{"formula": "AgNO2 (silver(I) nitrite)", "sg": "Imm2", "xc": "PBE0", "calculated smallest direct gap [eV]": 4.028}
{"formula": "Pb4S3Se", "sg": "R-3m", "case": "at 3 GPa", "xc": "MS2", "calculated smallest direct gap [eV]": 0.373}
{"formula": "AlGa3O6", "sg": "R3", "xc": "mBJ", "calculated smallest direct gap [eV]": 5.144, "measured": "Al0.5Ga1.5O3 (alloy, monoclinic beta, C2/m): band gap 5.15 eV (film, XPS energy loss onset)"}
{"formula": "AlGaInP3", "sg": "Cm", "xc": "GW (G0W0 from PBE)", "calculated smallest direct gap [eV]": 2.231}
{"formula": "cotunnite (lead dichloride)", "case": "+0.8% uniaxial deformation along [100]", "xc": "HSE06@PBE", "calculated smallest direct gap [eV]": 5.003, "measured": "PbCl2 (Pnma): band gap 4.86 eV (probably a direct gap, at an unstated temperature, from optical spectra, on microcrystals embedded in NaCl)"}
{"formula": "CuAu-ordered AlGaAs2", "case": "+2% uniaxial deformation along [001]", "xc": "DFT-LDA", "calculated smallest direct gap [eV]": 0.980}
{"formula": "TaGaBa2O6", "sg": "P4/mmm", "case": "biaxial ε_∥ = +2.4%, (100) plane", "xc": "HSE06@PBE", "calculated smallest direct gap [eV]": 3.645}
{"formula": "MgZnO2", "sg": "R-3m", "case": "-2% uniaxial strain along [0001]", "xc": "AM05", "calculated smallest direct gap [eV]": 2.966, "measured": "MgZnO2 (alloy, P63mc): band gap 4.5 eV (film)"}
{"formula": "ZnCdS2", "sg": "P3m1", "xc": "HSE06@PBE", "calculated smallest direct gap [eV]": 2.333}
{"formula": "GeSi3O8", "sg": "P-4m2", "case": "at 6 GPa", "xc": "HSE06@PBE", "calculated smallest direct gap [eV]": 6.872}
{"formula": "Ga2SeS", "sg": "P63mc", "xc": "PBE+D3(BJ)", "calculated smallest direct gap [eV]": 1.197}
{"formula": "BaSrTi2O6", "sg": "Amm2", "case": "+1% biaxial strain in the (010) plane", "xc": "DFT (PBEsol)", "calculated smallest direct gap [eV]": 2.335, "measured": "BaSrTi2O6 (alloy, Pm-3m): smallest direct gap 3.96 eV (film, optical transmittance)"}
{"formula": "GaIn2ScO6", "sg": "R3", "case": "biaxial ε_∥ = +1%, (0001) plane", "xc": "WC", "calculated smallest direct gap [eV]": 2.193}
{"formula": "Al4PAs3", "sg": "P-43m", "case": "+1% uniaxial deformation along [001]", "xc": "HSE06@PBE", "calculated smallest direct gap [eV]": 1.961}
{"formula": "Al3InP2As2", "sg": "Pmm2", "case": "+3% (010) biaxial strain, out-of-plane dimension fixed", "xc": "GW (G0W0 from PBE)", "calculated smallest direct gap [eV]": 1.900}
{"formula": "CaBaSb4O12", "sg": "P-31m", "xc": "DFT (PBE)", "calculated smallest direct gap [eV]": 2.331}
{"formula": "ScSbSeTe2", "case": "sheet, on the lattice of AsSbSeTe2", "xc": "DFT-LDA", "calculated smallest direct gap [eV]": 0.998}
{"formula": "3R-molybdenum(IV) sulfide", "sg": "R3m", "xc": "optB88-vdW", "calculated smallest direct gap [eV]": 1.663}
{"formula": "Sn2HfGeO8", "sg": "Pmmm", "xc": "PBE0@PBE", "calculated smallest direct gap [eV]": 3.757}
{"formula": "Ga8Te2Se5S", "sg": "Pm", "xc": "PBE+D3(BJ)", "calculated smallest direct gap [eV]": 0.569}
{"formula": "SiGe3", "sg": "P-4m2", "case": "biaxial ε_∥ = +2.4%, (001) plane", "xc": "GFN1-xTB (tight binding)", "remark": "doubtful: the gap is so narrow that the bands may be crossed or inverted", "calculated smallest direct gap [eV]": 0.164}
{"formula": "LaYO3 (lanthanum yttriate)", "sg": "P3m1", "case": "-2.25% uniaxial deformation along [1-100]", "xc": "PBE0", "calculated smallest direct gap [eV]": 6.738}
{"formula": "ZnGeO2", "sg": "P4/nmm", "xc": "MS2", "calculated smallest direct gap [eV]": 2.123}
{"formula": "AlAs (aluminium arsenide)", "case": "+0.75% uniaxial deformation along [111]", "xc": "GW (G0W0 from PBE)", "calculated smallest direct gap [eV]": 2.884, "measured": "unstrained AlAs (F-43m): smallest direct gap 3.1 eV"}
{"formula": "WMoS2Se2", "sg": "Pm", "case": "+3% biaxial strain in the (001) plane", "xc": "GW (G0W0 from PBE)", "calculated smallest direct gap [eV]": 1.830, "measured": "WMoS2Se2 (alloy, P63/mmc): optical gap 1.74 eV (nanostructure, UV-Vis absorbance)"}
{"formula": "BiTaO4 (bismuth orthotantalate)", "sg": "Cmmm", "xc": "DFT-LDA", "calculated smallest direct gap [eV]": 1.685, "measured": "BiTaO4 (P-1): band gap 2.77 eV (powder, UV-visible diffuse reflectance)"}
{"formula": "BN (boron nitride)", "sg": "P63/mmc", "case": "biaxial ε_∥ = +0.5%, (0001) plane", "xc": "vdW-DF-C09", "calculated smallest direct gap [eV]": 3.503, "measured": "BN (hexagonal layered, P63/mmc): smallest direct gap 6.36 eV (film, 300 K, photocurrent excitation spectroscopy)"}
{"formula": "cubic perovskite caesium calcium chloride", "sg": "Pm-3m", "case": "biaxial ε_∥ = +3%, (110) plane", "xc": "HSEsol", "calculated smallest direct gap [eV]": 6.463}
{"formula": "Li2ZrMoO6", "sg": "R3", "xc": "r2SCAN meta-GGA", "calculated smallest direct gap [eV]": 3.483}
{"formula": "CdBaF4", "sg": "R-3m", "xc": "GW (G0W0 from PBE)", "calculated smallest direct gap [eV]": 7.067}
{"formula": "PbLi2Sb2O7", "sg": "I4/mmm", "xc": "PBE0@PBE", "calculated smallest direct gap [eV]": 3.169}
{"formula": "Zn2SSe", "sg": "P3m1", "xc": "HSE06 hybrid DFT", "calculated smallest direct gap [eV]": 2.623}